DFT results

At the DFT-PBE level, Ta2NbVO10 (No. 6) shows a volume per atom of 13.8 Å³/atom. At the DFT-PBEsol level, zinc germanium nitride (ZnGeN2) (No. 166) (+1% isotropic strain within the (10-10) plane) shows a lowest zone-centre optic mode frequency (negative when imaginary) of 57.53 1/cm. According to DFT-PBE, CuAlCr4S8 (No. 216) (+0.75% isotropic strain within the (001) plane) has a theoretical density of 3.697 g/cc, an avg. NN distance rNN of 2.326 Å, a shortest center-to-vertex distance in the S coordination polyhedron of 2.303 Å, a maximum distance from S to its first-shell neighbors of 2.464 Å and a strain perpendicular to the (001) plane of -0.715 %. According to DFT-PBEsol, Li2TaNbO6 (Fm-3m) (remark: doubtful) has a directionally averaged hole effective mass (harmonic mean) of 1.623 m_e. At the PW91 level, Mg2SSe (No. 160) shows a total energy with respect to the P-4m2-ordered phase of 2.313 meV/atom. According to GFN1-xTB (tight binding), carbon (C) (No. 166) (R-3m starting geometry (form 1)) has a volume per atom of 8.6 Å³/atom. When C (Fd-3m) is measured, the volume is 5.67 Å³/atom (313 K, diffraction). At the DFT-PBEsol level, beta-yttrium disilicate (No. 12) (+1.5% isotropic strain within the (100) plane) shows a maximum distance from O to its first-shell neighbors of 1.649 Å and a strain perpendicular to the (100) plane of -1.297 %. According to DFT (LDA), GaBNAs (No. 187) ([11-20] axis strained uniaxially by -1%) has a volume per atom of 15.4 Å³/atom. At the DFT (LDA) level, rubidium fluoride (RbF) (No. 225) ([110] axis strained uniaxially by +2%) shows a volume per atom of 20.5 Å³/atom. Measurements on unstrained RbF (Fm-3m) find a volume of 22.43 Å³/atom (diffraction). According to revPBE, wurtzite aluminum antimonide (No. 186) has a volume per atom of 30.5 Å³/atom. As measured, AlSb (F-43m) has a volume of 28.86 Å³/atom (diffraction). At the DFT-PBE level, Ba2SrSn3O9 (No. 65) (cell parameters taken from Ba2SrTi3O9) shows a calculated energy band gap of 2.34 eV. According to DFT-PBEsol, CdZnS2 (No. 115) has an energy difference ΔE with respect to the Pm phase of -11.82 meV/atom. According to DFT-r2SCAN, molybdenum (Mo) has an elastic modulus C44 of 103.5 GPa, a Poisson's ratio (Hill) of 0.303, a vL (polycrystal) of 6.577 km/s, a polycrystalline shear wave velocity of 3.496 km/s and a Debye temperature derived from elastic moduli of 464.4 K. In the lab, it shows a C44 of 109 GPa (single crystal, 293 K), a Poisson's ratio of 0.293 (fiber), a longitudinal speed of sound of 6300 m/s (typical value), a transverse speed of sound of 3350 m/s (298 K) and a Debye temperature of 380 K (bcc, mean value). At the mBJ level, SrPbSn2O6 (No. 25) (remark: doubtful) shows a directionally averaged hole effective mass (harmonic mean) of 2.078 m_e. According to PET-OMAD-S (machine-learned potential), HfZr2TaN4 (No. 156) has a Hill shear modulus of 145.5 GPa, a VRH Young's modulus of 366.2 GPa, an elastic modulus C11 of 460.1 GPa, an elastic modulus C12 of 151.8 GPa, an elastic modulus C13 of 149.4 GPa and an elastic modulus C33 of 450.0 GPa. According to DFT-r2SCAN, InGaS3 (No. 161) (-3% isotropic strain within the (0001) plane) (remark: without LO-TO splitting) has a top zone-centre optical mode of 376 1/cm. At the DFT-PBEsol level, Ti5Te2Se2 (No. 12) (-3.6% isotropic strain within the (100) plane) shows a density of states within about 0.2 eV of the Fermi energy of 0.687 states/eV per atom, an E_strained − E_unstrained of 22.90 meV/atom and an average in-plane stress (tensile positive) of -5.811 GPa. At the GLLB-SC level, low quartz (silica) (+2% isotropic strain within the (0001) plane) shows a calculated energy band gap of 9.58 eV. Experimentally, unstrained SiO2 (α-quartz, P3121) has a band gap of 8.9 eV. At the GFN1-xTB (tight binding) level, 2H-tungsten diselenide (+2% isotropic strain within the (0001) plane) (remark: without LO-TO splitting) shows a top zone-centre optical mode of 303 1/cm. Measurements on unstrained WSe2 (P63/mmc) find a highest zone-centre phonon of 310 cm⁻¹ (resonant Raman scattering). At the SevenNet-l3i5 (machine-learned potential) level, Hf3Mo2CrN6 (P3m1) (-2% uniaxial strain along [11-20]) (remark: not the ground state) shows a volume per atom of 10.7 Å³/atom. At the PET-OMAD-S (machine-learned potential) level, Ga2Al2SbAs3 (No. 115) shows an elastic modulus C44 of 43.62 GPa, a Poisson's ratio (Hill) of 0.263, a HV (empirical estimate) of 5.033 GPa, a vL (polycrystal) of 4.740 km/s, a polycrystalline shear wave velocity of 2.688 km/s and a Debye temperature derived from elastic moduli of 307.2 K. At the PET-OMat-S (machine-learned potential) level, Na3Li2Cl5 (No. 12) shows a bulk modulus B of 26 GPa. According to DFT-PBE, PtPdHg2 (No. 12) has an average Hg-site bond length (12 nearest neighbors) of 2.994 Å. According to DFT-PBEsol, SnSTe (No. 216) (cell parameters taken from MoSTe) has a Hill shear modulus of 17.22 GPa, a VRH Young's modulus of 49.03 GPa, an elastic modulus C11 of 133.2 GPa, an elastic modulus C12 of 93.60 GPa, an elastic modulus C44 of 15.69 GPa and a Poisson's ratio (Hill) of 0.423.